Ga₃Tl₃S₃Te₂Se (space group P31m) / SevenNet-0+D3(BJ) (machine-learned potential) / bulk modulus: 25 GPa
LaTi2Si4 (space group I4/mmm) / PBEsol+DMFT / largest lasting moment of a d shell in the paramagnet: 0.153 μB / largest instantaneous moment of a d shell: 1.641 μB / mass enhancement of the quasiparticles: 1.137
Ge₃As₄ (space group Fd3̄m) / HISS / theoretical band gap: 0.00 eV
L12 FeNi₃ (space group Pm3̄m), biaxially strained by -1.2% in the (001) plane / GGA-PBEsol (remark: without LO-TO splitting) / top optical phonon: 298 cm⁻¹
löllingite (FeAs₂) / r2SCAN meta-GGA / volume: 15.0 Å³ per atom [measured: volume = 15.19 Å³/atom (diffraction)]
AgAu₃ (space group Pmm2), pressure: 4.5 GPa / HSE06 hybrid DFT / theoretical band gap: 0.00 eV
SnAuBa (space group P6₃/mmc), biaxially strained by +1.5% in the (112̄0) plane / TASK / density of states within about 0.2 eV of the Fermi level: 0.846 states/eV per atom
SrMoSe4 (space group I41/a) / WC (remark: doubtful: it includes the strain energy of another functional's geometry) / energy of formation: -0.71 eV per atom
GaInAg₂O₄ (space group Pmma) / r2SCAN meta-GGA (remark: without LO-TO splitting) / top optical phonon: 671 cm⁻¹
MnPdNi4 (space group F-43m) / mBEEF / net moment: 1.12 μB per atom
Ag₃PS₄ (space group Pmn2₁), biaxially strained by +1% in the (100) plane / r2SCAN meta-GGA / volume: 21.7 Å³ per atom [measured: unstrained Ag3PS4 (Pmn21): volume = 21.32 Å³/atom (diffraction)]
AgY₂Mg (space group P4/mmm) / optB88-vdW / energy of formation: -0.23 eV per atom